First-principles data

At the DFT (PBE) level, B2 ZnTi shows a Voigt–Reuss–Hill shear modulus of 46.45 GPa, an isotropic Young's modulus in the Voigt–Reuss–Hill (VRH) scheme of 122.5 GPa, an elastic stiffness coefficient c11 of 131.4 GPa, an elastic stiffness coefficient c12 of 103.5 GPa, an elastic stiffness coefficient c44 of 97.75 GPa and a Voigt-Reuss-Hill Poisson ratio ν_VRH of 0.319.

At the PET-OMAD-S (machine-learned potential) level, TaMoC2 (P-3m1) shows a volume of 10.8 Å3/atom.

At the DFT-LDA level, Sn3Ag2Au (Cmmm, No. 65) shows a volume of 20.4 Å3/atom.

According to DFT (PBE), CoNi3Si4 (Pm) has a ΔEf of -0.52 eV per atom.

According to PET-OMAD-S (machine-learned potential), Ga2Zn (I4/mcm, No. 140) has a ΔEf of 0.02 eV per atom.

According to MACE-MPA-0 (machine-learned potential), hcp magnesium (+1.5% uniaxial strain parallel to [11-20]) (remark: without LO-TO splitting) has a maximum zone-center phonon frequency (no LO-TO splitting) of 223 1/cm. In experiments on unstrained Mg (hcp, P63/mmc), the highest zone-centre phonon is 7.23 THz, or 241 cm⁻¹ (290 K, Γ3+ mode, from force-constant fit to measured phonon data).

According to DFT-LDA, RbKH4N2 (Pm) has a cell length a of 4.553 Å, a length of lattice vector b of 3.687 Å, a c lattice constant of 6.095 Å, a mass density of 2.567 g/cc, a mean NN distance of 1.465 Å and a lattice angle β of the conventional cell of 98.19 deg.

At the DFT (PBEsol) level, Cu2HgCl4 (I-42m) shows a Voigt–Reuss–Hill shear modulus of 4.24 GPa, an isotropic Young's modulus in the Voigt–Reuss–Hill (VRH) scheme of 11.81 GPa, an elastic stiffness coefficient c11 of 24.52 GPa, an elastic stiffness coefficient c12 of 20.10 GPa, an elastic stiffness coefficient c13 of 14.56 GPa and an elastic stiffness coefficient c33 of 21.66 GPa.

According to DFT (PBE), ordered Cd0.5Hg0.5S (R3m, No. 160) (ε_biax = +2.4% in the (0001) plane) has an energy difference ΔE with respect to the unstrained lattice of 8.093 meV atom⁻¹ and an average in-plane stress (tensile positive) of 2.105 GPa.

At the DFT (PBE) level, Sc3AlO6 (R3, No. 146) (remark: doubtful) shows a hole effective mass mh* harmonically averaged over directions of 1.367 mₑ.

At the LAK level, SnTiCa2O6 (Fm-3m, No. 225) (remark: doubtful) shows an electron effective mass of 2.48 mₑ.

At the PBE+D3 level, Mg3B2S6 (Pnnm, No. 58) shows a hole effective mass mh* harmonically averaged over directions of 1.215 mₑ.

According to HSE06@PBE, AlGa2N3 (Cmc21) (+3.6% uniaxial strain along [010]) has a calculated bandgap energy of 3.77 eV. Measurements on AlGa2N3 (alloy, P63mc) find a band gap of 4.09 eV (film, photoluminescence peak).

At the DFT (PBEsol) level, Al2Ga (I4/mmm, No. 139) (external pressure of 5 GPa) shows a cell length a of 2.839 Å, a mass density of 4.415 g/cc, a mean NN distance of 2.775 Å, a maximum first-shell bond length around gallium of 2.839 Å and a ΔV/V0 of -5.811 %.

According to r2SCAN meta-GGA, TaCrC2 (P4/mmm, No. 123) has a ΔEf of -0.36 eV per atom.

According to DFT (PBEsol), In2Al3P4As (R3m) has a ΔEf of -0.39 eV per atom.